Computed values

optB86b-vdW predicts that α-tin monoxide has a volume per atom of 17.5 A^3/atom. As measured, it has a volume of 17.46 Å³/atom (diffraction).

PBE+U predicts that BaBe₂V₂O₈ (P-3m1, #164) has a volume per atom of 15.0 A^3/atom.

SevenNet-0 (machine-learned potential) gives LaCoMnSi₂ (I-4m2, #119) a volume per atom of 16.7 A^3/atom.

DFT-PBE gives MoAl₂ (I4₁/amd, #141) (+1% (001) biaxial strain) a volume per atom of 15.4 A^3/atom.

DFT-PBEsol predicts that lead scandium tantalate (Pb₂ScTaO₆) (P4/mmm, #123) has a volume per atom of 13.3 A^3/atom.

PET-MAD-S 1.6 (machine-learned potential) gives Ta₂W₂C₃N (Fmm2, #42) (-3% (001) biaxial strain) a volume per atom of 10.4 A^3/atom.

rev-vdW-DF2 predicts that PdBrCl (Cc, #9) (under uniaxial strain of +2% in the [100] direction) has a volume per atom of 25.4 A^3/atom.

PET-OMat-S (machine-learned potential) gives W₂Mo₅N₇ (P-6m2, #187) a volume per atom of 10.2 A^3/atom.